formula, space group, system, experimental value, functional, remark, result
BaGd2O4, No. 227, "neutral vacancy on the Ba sublattice, 28-atom cell", -, r²SCAN, -, net spin magnetisation per cell 54 Bohr magnetons; largest local magnetic moment (spin contribution) 6.915 Bohr magnetons
MgTaRu2, No. 225, "(110) surface plane, 4.4 Å film", -, PBEsol+DMFT, -, largest lasting magnetic moment of any d shell in the paramagnetic regime 0.199 Bohr magnetons; maximum instantaneous local moment of a d shell 1.473 Bohr magnetons; mass enhancement factor 1.227
La3Pt9ZnB2, No. 164, -, -, r²SCAN, -, a-axis length 5.795 Å; length of lattice vector c 9.354 Å
RbHgBr3, No. 12, -, -, WC, doubtful: it includes the strain energy of another functional's geometry, ΔE_f -1.09 eV per atom
Co2Pt6Ni, No. 69, "neutral Ni-on-Co antisite defect, 27-atom cell, from the pure elements", -, r²SCAN, -, defect formation enthalpy ΔH_f 0.11 eV
Mg4La2PtCu, Amm2, "(010) surface, 10.8 Å film", -, optB86b-vdW, -, density of states within about 0.2 eV of the Fermi energy 0.732 states/eV per atom
MgLa2Cu3Zn4, No. 115, "neutral vacancy on the Cu sublattice (5-fold site), 30-atom cell", -, HSE06, "doubtful: the cells may differ in a second way, such as a distortion that only some of them made, so their differences needn't come from the stated change", density of states within about 0.4 eV of the Fermi energy 0.560 states/eV per atom
Ti2Al2Hf2C5, No. 166, "neutral vacancy on the Hf sublattice, 33-atom cell, from the pure elements", -, PBEsol, -, defect formation enthalpy ΔH_f 7.22 eV
BeGeN2, No. 33, "(010) surface plane, 14.8 Å film", -, r²SCAN+rVV10, -, E_vac − E_CBM 3.31 eV
Ta5Mo3, No. 107, -, -, HSE06, -, density of states within about 0.4 eV of the Fermi energy 0.729 states/eV per atom
zinc-blende cadmium(II) selenide, No. 216, "(110) surface plane, 6.5 Å film", -, r²SCAN+rVV10, doubtful: it includes the strain energy of another functional's geometry, surface energy per unit area 0.49 J/m2
tetragonal SrTiO3, I4/mcm, "Co substituting for Ti, 1 in 8", "undoped SrTiO3 (perovskite, I4/mcm): band gap 3.22 eV (single crystal, 8 K, photoluminescence)", r²SCAN, -, calculated largest gap near E_F 1.098 eV; calculated gap between the highest occupied and lowest unoccupied levels 0.023 eV
La3PdPt3Ga4, No. 44, -, -, PBEsol, -, ρ_calc 10.12 g/cm^3; average nearest-neighbor distance 2.699 Å; a-axis length 4.032 Å; unit cell dimension b 4.385 Å; length of lattice vector c 25.77 Å; average bond length from Pd to its 3 closest atoms 2.513 Å
FeBi2HfO6, P21/c, -, -, HSE06, doubtful, calculated largest gap near E_F 2.692 eV
Ba2LaAu, No. 99, "(110) surface plane, 8.3 Å film", -, WC, -, vacuum work function 1.09 eV
HfPd3Te7Se, No. 156, -, -, LDA, -, density of states within about 0.4 eV of the Fermi energy 0.455 states/eV per atom